{"compound": "AlBiO4", "space_group": "P3221, no. 154", "system": "on the lattice of AlSbO4", "method": "PBEsol", "remark": "doubtful", "calculated smallest direct gap [eV]": 1.189}
{"compound": "HfZr3O8", "space_group": "P-4m2", "system": "-3% biaxial strain in the (001) plane", "method": "PBE", "lattice constant a [Å]": 3.506, "lattice constant c [Å]": 10.70, "density [g/cm³]": 7.326, "mean distance to the nearest neighbour [Å]": 2.045, "shortest distance from Hf to its first shell of neighbours [Å]": 2.037, "longest distance from Hf to its first shell of neighbours [Å]": 2.037}
{"compound": "Ta2AsP", "space_group": "P-6m2, no. 187", "system": "+2% uniaxial strain along [11-20]", "method": "PBEsol", "density of states within about 0.2 eV of the Fermi level [states/eV per atom]": 0.161, "energy relative to the unstrained cell [meV/atom]": 4.154, "uniaxial stress, positive in tension [GPa]": 4.001}
{"compound": "Ba2BiSbO6", "space_group": "P4/mmm, no. 123", "system": "+3.6% shear strain between [001] and [110]", "method": "PET-OMAD-S (machine-learned potential)", "energy relative to the unstrained cell [meV/atom]": 2.988, "shear stress [GPa]": 1.705}
{"compound": "KLaZr2O6", "space_group": "Pmma, no. 51", "method": "TPSS", "mean electron effective mass [m_e]": 0.70}
{"compound": "rutile ZnF2", "space_group": "P42/mnm", "method": "PBEsol0", "calculated smallest direct gap [eV]": 6.698, "measured": "band gap = 7.0 eV"}
{"compound": "tetragonal silicon(IV) sulfide", "space_group": "I-42d, no. 122", "method": "PBE+D3(BJ)", "formation energy [eV/atom]": -0.75, "measured": "SiS2 (Ibam): formation enthalpy = -250.6 kJ/mol (298 K)"}
{"compound": "Cd4Te3S", "space_group": "Cm", "method": "Stillinger-Weber (force field)", "volume [Å³/atom]": 31.5}
{"compound": "rock-salt stannous sulfide", "method": "LDA", "shear modulus (Hill average) [GPa]": 37.34, "Young's modulus (Hill average) [GPa]": 93.75, "elastic constant C11 [GPa]": 163.5, "elastic constant C12 [GPa]": 14.03, "elastic constant C44 [GPa]": 22.53, "Poisson's ratio (Hill average)": 0.255, "measured": "SnS (Pnma): shear modulus = 14.5 GPa (ultrasonic pulse echo), Young's modulus = 39.6 GPa (ultrasonic pulse echo), Poisson's ratio = 0.251 (polycrystal, 97% dense, ultrasonic longitudinal and transverse speeds)"}
{"compound": "Mg2SSe", "space_group": "P-4m2, no. 115", "method": "AM05", "elastic constant C33 [GPa]": 65.93, "elastic constant C44 [GPa]": 27.09, "Poisson's ratio (Hill average)": 0.338, "longitudinal speed of sound in a polycrystal [km/s]": 5.392, "transverse speed of sound in a polycrystal [km/s]": 2.664, "elastic Debye temperature [K]": 304.7}
{"compound": "TlAl2P3", "space_group": "I-4m2, no. 119", "method": "PBE", "formation energy [eV/atom]": -0.32}
{"compound": "MgAl2O4 (magnesium aluminium oxide)", "space_group": "Imma, no. 74", "system": "-1.2% biaxial strain in the (010) plane", "method": "PBE+D3(BJ)", "calculated smallest direct gap [eV]": 4.667}
{"compound": "CdZnSe2", "space_group": "P-4m2, no. 115", "method": "Stillinger-Weber (force field)", "volume [Å³/atom]": 25.1}
{"compound": "Mo4SSe7", "space_group": "P3m1, no. 156", "system": "+1% biaxial strain in the (0001) plane", "method": "PBE", "remark": "doubtful", "mean electron effective mass [m_e]": 0.71}
{"compound": "cubic MnTi2O4", "system": "+1% uniaxial strain along [001]", "method": "PBEsol", "net magnetic moment [μB/atom]": 0.53}
{"compound": "Ba3ZrTi2O9", "space_group": "Pmm2", "system": "at 10 GPa", "method": "PBEsol", "mean electron effective mass [m_e]": 0.95}
{"compound": "2H-zinc monosulfide", "method": "HSE06@PBE", "calculated smallest direct gap [eV]": 3.203, "measured": "band gap = 3.91 eV (2H, 2 K, gap at Gamma)"}
{"compound": "HfZrSe4", "system": "sheet, -1.2% uniaxial strain in its plane, at right angles to a shortest lattice vector", "method": "PBEsol", "lattice constant a [Å]": 3.738, "lattice constant b [Å]": 6.366, "mean distance to the nearest neighbour [Å]": 2.654, "height between the outermost atoms [Å]": 3.171, "shortest distance from Hf to its first shell of neighbours [Å]": 2.647, "longest distance from Hf to its first shell of neighbours [Å]": 2.660}
{"compound": "Pb3HfNb2O9", "space_group": "Cmmm, no. 65", "system": "+2.4% biaxial strain in the (001) plane, other dimensions held", "method": "r²SCAN", "mean distance to the nearest neighbour [Å]": 2.227, "shortest distance from Hf to its first shell of neighbours [Å]": 2.038, "longest distance from Hf to its first shell of neighbours [Å]": 2.115}
{"compound": "Ge2Sn", "space_group": "P3m1, no. 156", "method": "LDA", "density of states within about 0.2 eV of the Fermi level [states/eV per atom]": 0.041}
{"compound": "Hf5As5O2", "space_group": "C2/m, no. 12", "method": "AM05", "formation energy [eV/atom]": -1.41}
{"compound": "Mo2TaNbO8", "space_group": "Cmm2, no. 35", "method": "LDA", "volume [Å³/atom]": 11.1}
{"compound": "TaS4", "space_group": "P4/mcc, no. 124", "method": "HSE06", "calculated band gap [eV]": 0.00}
{"compound": "ZnHfP2", "space_group": "R3m, no. 160", "method": "PET-MAD-S 1.6 (machine-learned potential)", "shear modulus (Hill average) [GPa]": 17.90, "Young's modulus (Hill average) [GPa]": 49.49, "elastic constant C11 [GPa]": 110.8, "elastic constant C12 [GPa]": 56.38, "elastic constant C13 [GPa]": 48.27, "elastic constant C33 [GPa]": 104.3}
{"compound": "NaFeO2 (sodium ferrite)", "space_group": "C2/m, no. 12", "system": "+2% uniaxial strain along [001]", "method": "PBEsol", "lattice constant a [Å]": 5.320, "lattice constant c [Å]": 5.698, "density [g/cm³]": 4.372, "shortest distance from Na to its first shell of neighbours [Å]": 2.356, "longest distance from Na to its first shell of neighbours [Å]": 2.421, "mean transverse strain [%]": -0.359, "measured": "unstrained NaFeO2 (phase not stated): density = 4.05 g/cm³"}
{"compound": "CuSe (cupric selenide)", "space_group": "P42/mmc, no. 131", "method": "PBE", "density [g/cm³]": 5.462, "mean distance to the nearest neighbour [Å]": 2.434, "lattice constant a [Å]": 3.706, "lattice constant c [Å]": 6.311, "mean distance from the Se site to its 4 nearest neighbours [Å]": 2.434, "measured": "CuSe (klockmannite, P63/mmc): density = 5.99 g/cm³ (natural mineral)"}
{"compound": "CsTlF3", "space_group": "Fm-3m, no. 225", "method": "r²SCAN", "lattice constant a [Å]": 9.568, "density [g/cm³]": 5.980, "mean distance to the nearest neighbour [Å]": 2.462, "measured": "a = 9.545 Å (synchrotron powder XRD)"}
{"compound": "Fe2IrAl", "space_group": "P4/mmm", "method": "PBE", "density of states within about 0.2 eV of the Fermi level [states/eV per atom]": 0.813, "mean Fermi velocity [10⁵ m/s]": 2.608, "spin polarisation near the Fermi level [%]": 38.66, "largest spin moment on one atom [μB]": 2.131}
{"compound": "rock-salt lanthanum monoarsenide", "space_group": "Fm-3m, no. 225", "system": "-3% biaxial strain in the (001) plane", "method": "PBEsol+SOC", "remark": "doubtful", "density of states within about 0.2 eV of the Fermi level [states/eV per atom]": 0.123}
{"compound": "zinc-blende CdTe", "space_group": "F-43m", "system": "-2.4% biaxial strain in the (001) plane", "method": "WC", "volume [Å³/atom]": 33.3, "measured": "unstrained CdTe (F-43m): volume = 34.01 Å³/atom (diffraction)"}
{"compound": "AuSb2GaTe5", "space_group": "P-3m1, no. 164", "system": "+3% shear strain between [0001] and [1-100]", "method": "rVV10", "density of states within about 0.4 eV of the Fermi level [states/eV per atom]": 0.477, "energy relative to the unstrained cell [meV/atom]": 1.311, "shear stress [GPa]": 0.470}
{"compound": "wurtzite zinc monoselenide", "space_group": "P63mc, no. 186", "system": "-0.75% biaxial strain in the (0001) plane", "method": "PBE", "volume [Å³/atom]": 24.0, "measured": "unstrained ZnSe (P63mc): volume = 22.39 Å³/atom (diffraction)"}